Crystal, Symmetry, Case, Theory, Remark, Result, observed
BaSr2O3, P-3m1, -, DFT (PBEsol), -, Voigt–Reuss–Hill shear modulus 50.35 GPa; isotropic Young's modulus in the Voigt–Reuss–Hill (VRH) scheme 126.7 GPa; elastic stiffness constant C11 150.3 GPa; elastic stiffness constant C12 52.05 GPa; elastic stiffness constant C13 56.77 GPa, -
Cs4HfSnCl12, R-3m, -, DFT (PBEsol), -, average volume per atom 30.7 Å3/atom, -
monoclinic Y₃Sc₂InN₆, "Cm, No. 8", (010)-plane biaxial strain: -0.75%, DFT (LDA), -, hole effective mass m_h* harmonically averaged over directions 0.551 m₀, -
CsCl-type CoSi, -, same cell size and shape as CoAl, CHGNet 0.3.0 (machine-learned potential), -, Voigt–Reuss–Hill shear modulus 17.29 GPa; isotropic Young's modulus in the Voigt–Reuss–Hill (VRH) scheme 49.78 GPa; elastic stiffness constant C11 146.4 GPa; elastic stiffness constant C12 131.3 GPa; elastic stiffness constant C44 29.83 GPa; Voigt-Reuss-Hill Poisson ratio ν_VRH 0.439, -
NbW3Se8, Imm2, "+2% biaxial strain in the (010) plane, other dimensions held", PBE+D3(BJ), -, strain energy per atom 10.74 meV per atom; average in-plane stress (tensile positive) 4.191 GPa, -
cubic LaN, "Fm3̄m, No. 225", same cell size and shape as LaO, PET-MAD-S 1.6 (machine-learned potential), -, Voigt–Reuss–Hill shear modulus 83.75 GPa; isotropic Young's modulus in the Voigt–Reuss–Hill (VRH) scheme 214.9 GPa; elastic stiffness constant C11 317.1 GPa; elastic stiffness constant C12 89.16 GPa; elastic stiffness constant C44 68.02 GPa; Voigt-Reuss-Hill Poisson ratio ν_VRH 0.283, -
GeSiO3, Amm2, -, DFT (r2SCAN), doubtful: it includes the strain energy of another functional's geometry, formation energy -2.01 eV/atom, -
rhombohedral YSc₂InN₄, "R3m, No. 160", "biaxially strained by +1.5% in the (0001) plane, cell otherwise fixed", DFT (PBE), -, strain energy per atom 7.698 meV per atom; average in-plane stress (tensile positive) 6.349 GPa, -
rhombohedral BeAl, "R3̄m, No. 166", -, revPBE, -, average volume per atom 13.1 Å3/atom, -
monoclinic InGaAl₄N₆, "Cm, No. 8", "ε_[100] = -2.25%, uniaxial", PET-MAD-S 1.6 (machine-learned potential), -, strain energy per atom 5.153 meV per atom; axial stress under uniaxial loading (tensile positive) -6.406 GPa, -
hexagonal ZrSiC₂, "P6₃mc, No. 186", "ε_[0001] = -0.75%, uniaxial", DFT (r2SCAN), -, a 3.313 Å; unit-cell parameter c 11.17 Å; density 4.484 g/cm^3; mean nearest-neighbour distance 1.969 Å; shortest C–X distance (X in the first shell) 1.884 Å; d_max from C to its first coordination shell 2.116 Å, -
Ca2TiSnO6, P4/mmm, -, DFT (PBE), doubtful, CBM effective mass 0.67 m₀, -
trigonal Al₂PAs, "P3m1, No. 156", at p = 1 GPa, GW (G₀W₀@PBEsol), -, computed band gap E_g 2.25 eV, -
rhombohedral Pb₂Si₃C₃Sn₂, "R3m, No. 160", same cell size and shape as Ge₂Si₃C₃Sn₂, LAK, -, N(E) within ~0.2 eV of E_F 0.215 states/eV per atom, -
SnGe15, P3m1, -, rSCAN, doubtful: it includes the strain energy of another functional's geometry, formation energy 0.04 eV/atom, -
orthorhombic In₃AlP₃Sb, "Pmm2, No. 25", -, PET-OMAD-S (machine-learned potential), -, average volume per atom 26.1 Å3/atom, -
TaVMo₂Se₈, -, two-dimensional crystal, DFT (r2SCAN), doubtful, vacuum work function 5.72 eV, -
ZrNCl, -, two-dimensional crystal, CHGNet 0.3.0 (machine-learned potential), without LO-TO splitting, top zone-centre optical mode 450 1/cm, -
orthorhombic Al₃BP₂As₂, "Pmm2, No. 25", -, DFT (PBEsol), -, a 3.729 Å; cell parameter along the b axis 3.757 Å; unit-cell parameter c 10.97 Å; density 3.278 g/cm^3; mean nearest-neighbour distance 2.282 Å, -
LiPt6Pd, P4/mmm, -, PET-OMat-S (machine-learned potential), -, elastic stiffness constant C44 91.36 GPa, -
monoclinic GaAlO₃, "Cm, No. 8", "ε_[001] = -1.5%, uniaxial", DFT (PBEsol), -, hole effective mass m_h* harmonically averaged over directions 3.572 m₀; strain energy per atom 1.853 meV per atom; axial stress under uniaxial loading (tensile positive) -3.710 GPa, -
WS₂, -, "two-dimensional crystal, biaxial strain ε_∥ = -2%", PET-MAD-S 1.6 (machine-learned potential), -, lowest zone-center optical phonon frequency (negative if imaginary) 264.9 1/cm, -
cubic perovskite TlCaF₃, -, same cell size and shape as CsCaF₃, DFT (LDA), without LO-TO splitting, top zone-centre optical mode 417 1/cm, -
monoclinic SnZnSi₂O₆, "C2/c, No. 15", -, DFT (PBEsol), -, CBM effective mass 1.09 m₀, -
brunogeierite (GeFe₂O₄), -, "ε_[111] = -1.6%, uniaxial", DFT (PBE), -, magnetization M 1.14 μ_B/atom, -
hexagonal NbMnSi, "P6̄2m, No. 189", -, DFT (PBE), -, density 7.064 g/cm^3; mean nearest-neighbour distance 2.460 Å; a 6.421 Å; unit-cell parameter c 3.475 Å; Mn-site bond length averaged over the 4 nearest neighbours 2.409 Å, "a = 6.416, c = 3.553 Å (Fe2P type, 293 K)"
trigonal VW₂MoS₈, "P3m1, No. 156", -, DFT (LDA), -, computed band gap E_g 0.00 eV, -
stannite-type Cu₂HgSiTe₄, -, "ε_[110] = -0.75%, uniaxial", MACE-MPA-0 (machine-learned potential), -, strain energy per atom 0.275 meV per atom; axial stress under uniaxial loading (tensile positive) -0.397 GPa, -
alpha-Si3N4, P31c, -, DFT (PBE), -, average volume per atom 10.7 Å3/atom, volume = 10.49 Å³/atom (diffraction)
rhombohedral PbZn₄S₄Se, "R3m, No. 160", -, DFT (PBEsol), -, average volume per atom 22.2 Å3/atom, -
Bi2As2SeS3Te2, -, sheet, hybrid DFT (HSE06), doubtful, ionisation energy 6.14 eV, -
rhombohedral Sn, "R3̄, No. 148", -, MACE-MPA-0 (machine-learned potential), doubtful: this method may have relaxed the cell to another structure than the given one, average volume per atom 32.7 Å3/atom, "Sn (I41/amd): volume = 27.06 Å³/atom (298 K, diffraction)"